[r²SCAN] Rb2HgO2 [I4/mmm]: volume = 24.4 Å³/atom; vs observed: volume 24.20 Å³/atom (diffraction)
[r2SCAN+rVV10] CsAgSiCl6 [P21]: volume = 28.0 Å³/atom
[r²SCAN] EuVHO2 [P4/mmm]: volume = 11.1 Å³/atom
[r2SCAN+U] CuCoO3 [R32]: volume = 9.0 Å³/atom
[r²SCAN] FeNiSb4 [P2/m]: volume = 20.8 Å³/atom
[r2SCAN+rVV10] CI4 [I-42m]: volume = 36.5 Å³/atom
[r2SCAN+U] CoRuF6 [P-1]: volume = 12.5 Å³/atom
[r2SCAN+D4] HgIBr [I41md]: volume = 38.7 Å³/atom